Computed values

[GFN1-xTB (tight binding)] ordered Si0.5Sn0.5 in Pmma, no. 51, under biaxial strain of -0.8% in the (001) plane (remark: without LO-TO splitting): ω_max(Γ) = 473 1/cm
[PET-OMAD-S (machine-learned potential)] ZrTaC2 in R-3m, no. 166 (remark: without LO-TO splitting): ω_max(Γ) = 684 1/cm
[r²SCAN] ScAl3C3 in P63/mmc, no. 194, under biaxial strain of +2.25% in the (0001) plane (remark: without LO-TO splitting): ω_max(Γ) = 862 1/cm
[PET-OMAD-S (machine-learned potential)] Ca4Li2PbBi in R-3m, no. 166 (remark: without LO-TO splitting): ω_max(Γ) = 249 1/cm
[SevenNet-0+D3(BJ) (machine-learned potential)] TiSnS4 in P-3m1, no. 164, under biaxial strain of +1.6% in the (0001) plane (remark: without LO-TO splitting): ω_max(Γ) = 323 1/cm
[SevenNet-0 (machine-learned potential)] BiTeCl, sheet, +1.6% uniaxial strain along a shortest lattice vector (remark: without LO-TO splitting): ω_max(Γ) = 171 1/cm
[r²SCAN] Li2GeO3 in Cmc21 (remark: without LO-TO splitting): ω_max(Γ) = 810 1/cm
[MACE-MPA-0 (machine-learned potential)] Mg6CdZnSe8 in Cmmm, no. 65 (remark: without LO-TO splitting): ω_max(Γ) = 281 1/cm
[CHGNet 0.3.0 (machine-learned potential)] half-Heusler LuPtBi in F-43m (remark: without LO-TO splitting): ω_max(Γ) = 85 1/cm
[GGA-PBEsol] MgZnAsI in P3m1, no. 156 (remark: without LO-TO splitting): ω_max(Γ) = 330 1/cm
[MACE-MPA-0+D3(BJ) (machine-learned potential)] TiSiO4 in Cmmm, -1% biaxial strain in the (001) plane (remark: without LO-TO splitting): ω_max(Γ) = 872 1/cm
[GFN1-xTB (tight binding)] GeC, freestanding sheet, uniaxial strain of +1.6% parallel to the shortest primitive vector, no Poisson relaxation (remark: without LO-TO splitting): ω_max(Γ) = 770 1/cm
[SevenNet-l3i5+D3(BJ) (machine-learned potential)] MgSc2SnO6 in Imm2 (remark: without LO-TO splitting): ω_max(Γ) = 667 1/cm
[GGA-PBEsol] alpha-cristobalite-like CO2 (remark: without LO-TO splitting): ω_max(Γ) = 1242 1/cm; vs lab value: CO2 (alpha-CO2 (cubic), Pa-3): highest zone-centre phonon 2344 cm⁻¹ (film, 65 K, infrared transmission spectroscopy)
[GGA-PBE] dhcp Pd (remark: without LO-TO splitting): ω_max(Γ) = 211 1/cm
[CHGNet 0.3.0 (machine-learned potential)] TaSbO5 in I4mm, no. 107 (remark: without LO-TO splitting): ω_max(Γ) = 941 1/cm